First-principles data

hexagonal chromium antimonide CrSb (#194), cell parameters taken from CrAs by r²SCAN → magnetic moment 1.2 μ_B/atom
hexagonal intermetallic EuMn$_6$Sn$_6$ (#191) by PBE+U → atomic volume 18 Å³/atom
orthorhombic CrNO$_4$ (#63) by SevenNet-0 (machine-learned potential) (remark: doubtful: it relaxed to a cell whose proportions differ from the given one's by over 8%; without LO-TO splitting) → highest phonon wavenumber at q = 0 (without LO–TO splitting) 1491 cm⁻¹
tetragonal ordered Ga$_{0.5}$Al$_{0.5}$Sb (#115), uniaxial strain ∥ [110]: +2% by GGA-PBE (remark: without LO-TO splitting) → highest phonon wavenumber at q = 0 (without LO–TO splitting) 311 cm⁻¹
rhombohedral InBNSb (#160) by r²SCAN → DOS near E$_F$ (about ±0.2 eV) 0.115 states/eV per atom
tetragonal tin oxide SnO$_2$ (#137), cell parameters taken from ZrO$_2$ by GGA-PBE → elastic stiffness c33 287.9 GPa, elastic stiffness c44 3.53 GPa, Voigt-Reuss-Hill Poisson ratio ν$_{VRH}$ 0.409 [experiment: unstrained SnO2 (P42/mnm): Poisson's ratio 0.29 (298 K)]
layered NbLiO$_2$, +0.5% isotropic strain within the (11$\bar{2}$0) plane by GGA-PBE → computed direct gap E$_g$,dir 1.626 eV
tetragonal CsO2 (I4/mmm), +2% biaxial strain in the (001) plane by DFT-LDA → atomic volume 22 Å³/atom [experiment: unstrained CsO2 (I4/mmm): volume 24.55 Å³/atom (diffraction)]
Cu3TaAs2I2 (Cc) by PET-OMat-S (machine-learned potential) → transverse sound velocity v$_t$ of the polycrystalline aggregate 1.596 km/s, θ$_D$ from the mean sound velocity 179.0 K
tetragonal lead calcium zirconium oxide PbCaZr$_2$O$_6$ (#123) by HSE06@PBE → computed E$_{gap}$ 4.3 eV
rhombohedral ordered AlP$_{0.5}$As$_{0.5}$ (#160), -2% isotropic strain within the (0001) plane by DFT-LDA → electron effective mass m* 0.32 m_0
Ge3SSeTe (I4mm) by GGA-PBE → electron effective mass m* 0.24 m_0
NiZr (Pm-3m) by PET-MAD-S 1.6 (machine-learned potential) → bulk modulus B 121 GPa
rhombohedral InBSb$_2$ (#160), at p = 2 GPa by r²SCAN+D3(BJ) (remark: doubtful) → DOS near E$_F$ (about ±0.2 eV) 0.384 states/eV per atom
cubic intermetallic MgIn$_3$ (#221) by GGA-PBEsol → elastic stiffness c44 11.47 GPa, Voigt-Reuss-Hill Poisson ratio ν$_{VRH}$ 0.404, longitudinal sound velocity v$_l$ (polycrystalline) 3.008 km/s, transverse sound velocity v$_t$ of the polycrystalline aggregate 1.208 km/s, θ$_D$ from the mean sound velocity 141.6 K
tetragonal sodium gold rhenium oxide NaAuRe$_2$O$_8$ (#82) by r²SCAN → hole conductivity effective mass (directional harmonic mean) 4.737 m_0
cubic intermetallic OsRhAl$_2$ (#225) by GGA-PBE → elastic stiffness c44 134.8 GPa, Voigt-Reuss-Hill Poisson ratio ν$_{VRH}$ 0.256, longitudinal sound velocity v$_l$ (polycrystalline) 6.100 km/s, transverse sound velocity v$_t$ of the polycrystalline aggregate 3.492 km/s, θ$_D$ from the mean sound velocity 482.6 K
cubic CdF$_2$ by CHGNet 0.3.0 (machine-learned potential) → atomic volume 14 Å³/atom [experiment: volume 13.03 Å³/atom (diffraction)]
thallium bromide TlBr, two-dimensional crystal, +3.2% in-plane biaxial strain by PW91 → EA 2.6 eV
monoclinic molybdenum fluoride Mo$_2$F$_5$ (#15) by PET-OMat-S (machine-learned potential) (remark: not the ground state; doubtful: it relaxed to a cell whose proportions differ from the given one's by over 8%; without LO-TO splitting) → highest phonon wavenumber at q = 0 (without LO–TO splitting) 565 cm⁻¹
trigonal barium strontium titanium oxide BaSr$_2$Ti$_3$O$_9$ (#164) by GGA-PBEsol → lattice parameter a 5.543 angstrom, c 6.782 angstrom, density 5.522 g cm⁻³, average nearest-neighbour interatomic distance 2.116 angstrom
monoclinic ordered In$_{0.25}$Ga$_{0.25}$Al$_{0.5}$As$_{0.25}$P$_{0.5}$Sb$_{0.25}$ (#6), [001], [010] shear strain component = +0.75% by WC (remark: doubtful: the gap is so narrow that the bands may be inverted) → electron effective mass m* 0.12 m_0
monoclinic niobium titanium oxide NbTi$_3$O$_8$ (#12), +2.4% isotropic strain within the (001) plane by GGA-PBE (remark: doubtful) → DOS near E$_F$ (about ±0.4 eV) 0.372 states/eV per atom
tetragonal SrC$_2$ (#139) by GGA-PBE (remark: without LO-TO splitting) → highest phonon wavenumber at q = 0 (without LO–TO splitting) 1860 cm⁻¹ [experiment: highest zone-centre phonon 1847 cm⁻¹ (powder, Raman)]